compound & space group & case & theory & remark & result & experiment \\
\hline
BaAgFeAs2 & F222 & - & PBE & - & formation energy per atom -0.44 eV/atom & - \\
gadolinium chloride (GdCl3) & No. 176 & +2% uniaxial strain along [0001], other dimensions held & PBEsol & - & total magnetic moment per atom 1.75 Bohr magnetons per atom & unstrained GdCl3 (P63/m): saturation moment per atom = 1.75 μB \\
CdSiAs2 & R3m & -2.4% biaxial strain in the (0001) plane & PET-MAD-S 1.6 (machine-learned potential) & - & volume 24.2 Å³ per atom & - \\
copper bismuth telluride (CuBiTe2) & No. 160 & at 4 GPa & r2SCAN & - & density of states within about 0.2 eV of the Fermi energy 0.503 states/eV per atom; average electron speed at the Fermi level 6.787 10⁵ m/s & - \\
CNTi4 & No. 119 & +0.5% biaxial strain in the (001) plane & PBEsol & - & volume 12.8 Å³ per atom & - \\
lead tin selenide (Pb6SnSe7) & No. 148 & - & HSE03 & - & calculated electronic band gap 0.33 eV & - \\
indium gallium phosphide (InGa2P3) & No. 156 & - & LDA & - & elastic stiffness coefficient c33 167.6 GPa; elastic stiffness coefficient c44 40.66 GPa; ν_VRH 0.262; Vickers hardness (empirical model) 6.963 GPa; isotropic aggregate V_P 5.643 km/s; isotropic aggregate V_S 3.205 km/s & - \\
As2GePb & - & free-standing 2D crystal, on the lattice of PbSiAs2 & rSCAN & doubtful & electron affinity (EA) 3.93 eV & - \\
Mn & No. 139 & - & AM05 & - & total magnetic moment per atom 0.00 Bohr magnetons per atom & - \\
Al3InN4 & I4/mmm & +1.2% uniaxial strain along [001] & r2SCAN & - & volume 9.6 Å³ per atom & - \\
In6BP5As2 & I4mm & - & PET-OMAD-S (machine-learned potential) & - & formation energy per atom 0.10 eV/atom & - \\
La-Al-In compound La2Al3In & No. 25 & - & PBEsol & - & volume 24.3 Å³ per atom & - \\
3C-CSi & - & +1.5% uniaxial strain along [110] & r2SCAN & doubtful: the result may have an error that comes from the set-up or the analysis & CBM effective mass 0.30 m_0 & unstrained CSi (3C, F-43m): electron mass = 0.32 m_e (conductivity) \\
Al2AsSb & P-4m2 & - & PBE+D3(BJ) & - & volume 25.8 Å³ per atom & - \\
hafnium titanium vanadium oxide (HfTi2VO8) & No. 65 & +1.6% biaxial strain in the (010) plane, other dimensions held & PBE & - & total magnetic moment per atom 0.08 Bohr magnetons per atom & - \\
stishovite (O2Si) & - & - & BLYP & - & volume 8.2 Å³ per atom & volume = 7.75 Å³/atom (diffraction) \\
hafnium tantalum niobium nitride (Hf2TaNbN4) & No. 187 & P-6m2 order with 20% unlike pairs & PET-MAD-S 1.6 (machine-learned potential) & - & G_Hill 182.8 GPa; E_Hill 438.5 GPa; maximum zone-centre phonon frequency ω_max of the modelled cell 667.6 cm^-1; ΔE relative to the P3m1 ordered structure (20% unlike pairs) 1.096 meV/atom; ν_VRH 0.200; isotropic aggregate V_P 6.141 km/s & - \\
Sc-Ni compound ScNi5 & No. 191 & +1.2% biaxial strain in the (10-10) plane & SevenNet-0 (machine-learned potential) & - & volume 13.0 Å³ per atom & unstrained ScNi5 (P6/mmm): volume = 12.34 Å³/atom (diffraction) \\
Sc-In compound Sc2In & No. 194 & -1.2% biaxial strain in the (10-10) plane & r2SCAN & - & volume 22.8 Å³ per atom & - \\
bismuth telluride (Bi2Te3) & No. 166 & - & r2SCAN+rVV10 & doubtful: it includes the strain energy of another functional's geometry & formation energy per atom -0.26 eV/atom & formation enthalpy = -79.21 kJ/mol (powder, 298 K, EMF of concentration cells) \\
MnFe2Ni9 & P4/mmm & +0.5% biaxial strain in the (001) plane & MEAM (force field) & - & energy relative to the unstrained structure 0.451 meV/atom; average in-plane stress (tensile positive) 1.277 GPa & - \\
wurtzite AlN & - & at 9 GPa & PBE & - & calculated electronic band gap 4.36 eV & AlN (P63mc) at ambient pressure: band gap = 6.1 eV (direct) \\
hexagonal H3LaO3 & - & - & PBE & - & calculated smallest direct gap 3.656 eV & - \\
Ta2WNbSe8 & P3m1 & - & r2SCAN & doubtful & density of states within about 0.4 eV of the Fermi energy 0.510 states/eV per atom & - \\